Crystal  Space group  Method  Volume [Å³ per atom]  observed
A15 Nb3Al  Pm-3n  r²SCAN  17  -
BaSrTi2O6  I4mm  WC  12  -
TaVC$_2$  P$\bar{6}$, #174  r2SCAN+rVV10  11  -
alpha′-Ag3In  Pm-3m  DFT-LDA  17  volume = 17.79 Å³/atom (diffraction)
CdZn$_5$S$_6$  P31m, #157  Stillinger-Weber (force field)  21  -
Pb$_2$Cd$_3$MgO$_8$  R$\bar{3}$m, #166  DFT-LDA  14  -
B3 aluminium arsenide  -  GGA-PBE  24  volume = 22.67 Å³/atom (diffraction)
NiFeB$_2$  P2$_1$/m, #11  PET-OMat-S (machine-learned potential)  8  -